Calculated properties

[PBEsol] Li2SrTaNbSe7 (space group Cmmm, No. 65): density = 5.736 g/cm³, mean distance to the nearest neighbour = 2.596 Å, lattice constant a = 7.239 Å, lattice constant b = 20.51 Å, lattice constant c = 7.240 Å, mean distance from the Se site to its first shell of neighbours = 2.554 Å
[PBEsol] NiGa2SnO6 (space group P-6m2, No. 187): density = 6.203 g/cm³, mean distance to the nearest neighbour = 1.961 Å, lattice constant a = 3.353 Å, lattice constant c = 11.35 Å, mean distance from the Ga site to its 7 nearest neighbours = 2.186 Å
[r2SCAN] Ga2In3As5 (space group R3m, No. 160): density = 5.442 g/cm³, mean distance to the nearest neighbour = 2.529 Å, lattice constant a = 4.197 Å, lattice constant c = 51.53 Å, mean distance from the In site to its 4 nearest neighbours = 2.613 Å
[PBEsol] rock-salt lead selenide: density = 8.402 g/cm³, mean distance to the nearest neighbour = 3.047 Å, lattice constant a = 6.093 Å, mean distance from the Pb site to its 6 nearest neighbours = 3.047 Å; vs observed: density 8.3 g/cm³, a = 6.12 Å (cF8)
[PBE] FeCo3 (space group P4/mmm, No. 123): density = 8.681 g/cm³, mean distance to the nearest neighbour = 2.478 Å, lattice constant a = 2.501 Å, lattice constant c = 7.113 Å, shortest distance from Co to another atom = 2.470 Å
[PBEsol] MnFeCoAl (space group F-43m, No. 216): density = 7.388 g/cm³, mean distance to the nearest neighbour = 2.430 Å, lattice constant a = 5.613 Å, mean distance from the Co site to its 8 nearest neighbours = 2.430 Å; vs observed: a = 5.79 Å (powder XRD)
[PBE+D3(BJ)] TiReSe4 (space group P21/m, No. 11): density = 7.510 g/cm³, mean distance to the nearest neighbour = 2.509 Å, lattice constant a = 5.927 Å, lattice constant b = 3.344 Å, lattice constant c = 12.44 Å, β of the conventional cell = 99.42 °
[PBEsol] SiGe5Sb8 (space group Pm): density = 5.474 g/cm³, mean distance to the nearest neighbour = 2.655 Å, lattice constant a = 10.66 Å, lattice constant b = 4.030 Å, lattice constant c = 10.97 Å, β of the conventional cell = 118.6 °
[PBEsol] Al3N2P (space group P3m1): density = 2.924 g/cm³, mean distance to the nearest neighbour = 1.969 Å, lattice constant a = 3.328 Å, lattice constant c = 16.57 Å, mean distance from the Al site to its first shell of neighbours = 1.964 Å
[PBE] cubic perovskite KMgF3 (space group Pm-3m): density = 3.008 g/cm³, mean distance to the nearest neighbour = 2.193 Å, lattice constant a = 4.051 Å, mean distance from the Mg site to its 6 nearest neighbours = 2.025 Å; vs observed: density 3.188 g/cm³ (cubic perovskite, 293 K, X-ray density), a = 3.986 Å (diffraction)
[PBE] strontium zirconate (SrZrO3) (space group Imma, No. 74): density = 5.334 g/cm³, mean distance to the nearest neighbour = 2.188 Å, lattice constant a = 5.857 Å, lattice constant b = 8.224 Å, lattice constant c = 5.865 Å, shortest distance from Zr to another atom = 2.103 Å; vs observed: SrZrO3 (Pnma): density 5.48 g/cm³
[PBE+D3(BJ)] Nb2Se3Te (space group P3m1, No. 156): density = 6.834 g/cm³, mean distance to the nearest neighbour = 2.626 Å, lattice constant a = 3.468 Å, lattice constant c = 12.84 Å, mean distance from the Nb site to its 6 nearest neighbours = 2.645 Å